Zr5Ir3 (P6122): calculated and measured properties

Volume: calculated: r2SCAN 19.54 Å³/atom | experiment: 20.09 Å³/atom (diffraction)